Calculated properties

formula, symmetry, case, method, remark, result, lab value
IrAuS4, No. 10, "+2.25% equibiaxial strain in (001), other strain components zero", DFT-PBEsol, doubtful, mean electron effective mass 0.44 electron masses, -
AlAsSiS, No. 156, -, rev-vdW-DF2, -, mean electron effective mass 0.50 electron masses, -
D022 VPt3, No. 139, -, DFT-PBEsol, -, net magnetic moment 0.1 μB per atom, "saturation moment per atom = 0.025 μB (4.2 K, high-field magnetization to 150 kOe)"
Mn2FePtNi2, No. 156, -, DFT-PBEsol, -, net magnetic moment 1.8 μB per atom, -
Ta3Ru2, No. 166, -, DFT-r2SCAN, -, density 14.72 g/cm³; mean distance to the nearest neighbour 2.672 Å; lattice constant a 2.980 Å; lattice constant c 32.80 Å; mean distance from the Ta site to its 12 nearest neighbours 2.903 Å, -
TiMnCo4Si2, No. 129, -, AM05, -, net magnetic moment 0.9 μB per atom, -
tetragonal zircon bismuth vanadate, -, -, DFT-PBEsol, -, elastic Debye temperature 335.9 K, -
TiZr2S5Se, Cm, -, TM, -, hole mass (harmonic mean over directions) 0.306 m_e, -
Ba2FeNbO6 (barium iron niobate), No. 123, "P4/mmm chemical order, 67% hetero-pairs", DFT-HSE06, -, computed band gap 1.9 eV, -
NaHgN3O6, No. 146, -, rSCAN, -, mean electron effective mass 0.44 electron masses, -
Ga7As3Sb4, No. 146, -, SOGGA11, -, computed smallest direct gap 0.536 eV, -
FePd2Zn, No. 139, ↑↑↓↓, DFT-HSE06, doubtful, energy relative to the parallel start 80.13 meV per Fe atom, -
Nb2CrMn3Ru6, No. 12, -, DFT-PBEsol, -, lattice constant a 8.607 Å; lattice constant b 5.976 Å; lattice constant c 6.727 Å; density 10.12 g/cm³; mean distance to the nearest neighbour 2.592 Å; β of the conventional cell 106.9 °, -
CaAt2 (calcium astatide), No. 164, "+3% equibiaxial strain in (0001), other strain components zero", r2SCAN+D3(BJ), -, computed band gap 3.5 eV, -
Zn2Sb2O7, C2/m, -, PBE0, -, computed smallest direct gap 4.307 eV, -
AgPtCuAl5, P4mm, -0.75% uniaxial strain along [001], TM, -, density of states within about 0.2 eV of the Fermi level 0.302 states/eV per atom, -
Ag2CdGeSe3Te, No. 8, -, MACE-MPA-0+D3(BJ) (machine-learned potential), without LO-TO splitting, highest zone-center phonon frequency 240 cm⁻¹, -
Hf2Ti2SnS10, C2/m, -, r2SCAN+D3(BJ), -, lattice constant a 21.91 Å; lattice constant b 3.547 Å; lattice constant c 8.470 Å; density 4.652 g/cm³; mean distance to the nearest neighbour 2.462 Å; β of the conventional cell 104.7 °, -
LiZrIrSn, F-43m, -, PET-OMat-S (machine-learned potential), -, lowest optical phonon at the zone centre (negative if imaginary) 145.5 cm⁻¹, -
FeCoPtPd, No. 47, -, DFT-PBEsol, without LO-TO splitting, highest zone-center phonon frequency 231 cm⁻¹, -
C10H34N4Rb2O22P4, P-1, -, rVV10, -, bulk modulus 22 GPa, -
Rb2Ag2HfSe4, No. 21, -, DFT-r2SCAN, -, computed smallest direct gap 2.465 eV, -
C34H42N6NiS4, No. 2, -, HSE06+D3(BJ), doubtful: the cell isn't fully relaxed, computed band gap 1.3 eV, -
Au3Ag4, No. 139, -, DFT-r2SCAN, -, volume 18 Å³ per atom, -
AlInCr2O8, No. 164, -, DFT-PBEsol, -, mean electronic relative permittivity 5.051; long-wavelength refractive index (mean over directions) 2.247, -
InGa2B2Bi5, No. 160, +1.2% isotropic strain within the (0001) plane, DFT-r2SCAN, -, strain normal to the (0001) plane -0.708 %, -
Mn6ZnSnN2, P4/mmm, +2% uniaxial strain along [100], DFT-PBEsol, -, computed band gap 0.0 eV, -
ZrNbS4, No. 10, -, HSE06+D3(BJ), -, volume 19 Å³ per atom, -
Cu2ZnGeSe4, Pmn21, -, DFT-PBEsol, -, volume 21 Å³ per atom, Cu2ZnGeSe4 (I-42m): volume = 21.73 Å³/atom (diffraction)
Pb2SnTiO6, Fm-3m, +2.25% biaxial strain in the (001) plane, DFT (LDA), -, mean electron effective mass 0.27 electron masses, -
PbSnZnSe3, No. 107, 4 GPa, DFT-r2SCAN, -, change in volume -7.770 %, -
RuNi2Pt2Pd, No. 123, -1% isotropic strain within the (001) plane, DFT (LDA), -, net magnetic moment 0.2 μB per atom, -